{"compound": "lithium-doped CuI with a dopant concentration of 10^15.1 cm⁻³, grown at 280 °C and anion share 0.86", "method": "VASP (PBEsol with hybrid band edges)", "log10 of the holes per cm³": 19.09, "acceptor level [eV]": 0.150, "log10 of the compensating charge per cm³": 17.33, "log10 of the solubility per cm³": 21.33, "supersaturation [eV]": -0.684}
{"compound": "Cu3AsS4", "space_group": "Pmn2_1, #31", "method": "HSE06 hybrid DFT", "band gap by HSE06 [eV]": 0.95, "expt.": "band gap = 1.24 eV"}